Calculated properties

formula; symmetry; case; experimental value; method; remark; result
Pt10PbSi; Pmmm; -; -; PET-MAD-S 1.6 (machine-learned potential); -; bulk modulus B_0 198 GPa
rhombohedral BiCrTe2; R-3m; -; -; PBEsol; -; "electronic DOS in a window of about ±0.4 eV centered on the Fermi energy 0.450 states/eV per atom; largest single-site spin moment (m_max) 2.838 μ_B"
hexagonal Bi2Mn6Ni; P-62m; -2% biaxial strain in the (10-10) plane; -; PBEsol; -; "electronic DOS in a window of about ±0.2 eV centered on the Fermi energy 0.616 states/eV per atom; largest single-site spin moment (m_max) 3.293 μ_B; strain energy 3.738 meV per atom; mean in-plane stress (negative in compression) -1.990 GPa"
KTaO3; Pm-3m; -; -; r²SCAN+SOC; doubtful; orientationally averaged effective hole mass (harmonic average) 1.474 m0
tetragonal HgMgZr; P4/nmm; -; -; PBEsol; -; "electronic DOS in a window of about ±0.2 eV centered on the Fermi energy 0.594 states/eV per atom; Young's modulus E in the Hill approximation 102.5 GPa; elastic stiffness constant C11 138.7 GPa; elastic stiffness constant C12 42.90 GPa; elastic stiffness constant C13 73.24 GPa; elastic stiffness constant C33 111.0 GPa"
monoclinic Al2B6Cr6Ga; C2/m; +1% biaxial strain in the (100) plane; -; r2SCAN; -; "electronic DOS in a window of about ±0.4 eV centered on the Fermi energy 0.612 states/eV per atom; strain energy 3.083 meV per atom; mean in-plane stress (negative in compression) 5.303 GPa"
tetragonal GeSi4; I41/amd; -; Si0.8Ge0.2 (alloy, Fd-3m): Poisson's ratio 0.235 (polycrystal, n-type, ball milled and hot pressed), nanoindentation hardness 13.7 GPa (polycrystal, n-type, ball milled, spark plasma sintered); PBEsol; -; "elastic stiffness constant C33 148.6 GPa; elastic stiffness constant C44 71.73 GPa; Poisson's ratio (Hill) 0.225; Vickers hardness (empirical model) 9.018 GPa; polycrystalline longitudinal sound velocity 7.500 km s⁻¹; polycrystalline transverse sound velocity 4.466 km s⁻¹"
trigonal Mn2Pt3Zn; P-3m1; on the lattice of Mn2Co3Zn; -; PBEsol; -; magnetic moment 1.10 μB per atom
hexagonal AlC2Ta5; P-6m2; -; -; PET-OMAD-S (machine-learned potential); without LO-TO splitting; highest optical phonon frequency at Γ 679 1/cm
USn; P4/mmm; -; -; PBEsol; -; "cell parameter a 3.035 Å; length of lattice vector c 4.906 Å; density 13.11 g/cc; average nearest-neighbor distance 3.035 Å; shortest interatomic distance involving Sn 3.035 Å"
tetragonal BGaP2; P-4m2; -; -; PBEsol; -; bulk modulus B_0 118 GPa
monoclinic AlCdCsP2; C2/m; -; -; PBEsol; doubtful; orientationally averaged effective hole mass (harmonic average) 0.680 m0
tetragonal BaLi2Se4Si; I-42m; -; band gap 2.47 eV (tetragonal); HSEsol; -; theoretical minimum direct energy gap 2.764 eV
tetragonal As4BeCdGe2; I-42m; on the lattice of BeZnGe2As4; -; HSE06; -; theoretical band gap 0.37 eV
orthorhombic LaNiO3; Imma; -4.5% biaxial strain in the (001) plane; unstrained LaNiO3 (R-3c): volume 11.25 Å³/atom (diffraction); SOGGA; -; V/N 10.4 Å³ per atom
tetragonal CaPd2Pt; P4/mmm; -; -; PBEsol; -; Debye temperature derived from elastic moduli 279.5 K
GeC; P3m1; at 6 GPa; -; r2SCAN; -; average electron effective mass 0.45 m0
orthorhombic CS2Sc4Se; Fmmm; -; -; HSE06; -; electronic DOS in a window of about ±0.4 eV centered on the Fermi energy 0.301 states/eV per atom
hexagonal Au2Lu; P6/mmm; +3.6% uniaxial strain along [0001], other dimensions held; -; PET-OMat-S (machine-learned potential); without LO-TO splitting; highest optical phonon frequency at Γ 148 1/cm
orthorhombic C12H4N4S3; Pna21; at 4.5 GPa; C12H4N4S3 (Pna21) at ambient pressure: volume 12.41 Å³/atom (173 K, diffraction); r²SCAN+D3(BJ); -; V/N 10.2 Å³ per atom
triclinic C9H8BrNTe; P-1; -; -; TASK; -; average electron effective mass 1.84 m0
La4BiS7; P-4m2; -; -; r2SCAN; -; electronic DOS in a window of about ±0.4 eV centered on the Fermi energy 0.207 states/eV per atom
rhombohedral Nb8TaZr3; R3m; +1% biaxial strain in the (10-10) plane; -; r2SCAN; -; out-of-plane strain ε_⊥ for the (10-10) orientation -1.337 %
orthorhombic B4Cr2V; Immm; -; -; r2SCAN; -; "cell parameter a 2.940 Å; b 2.940 Å; length of lattice vector c 13.00 Å; density 5.860 g/cc; average nearest-neighbor distance 1.931 Å"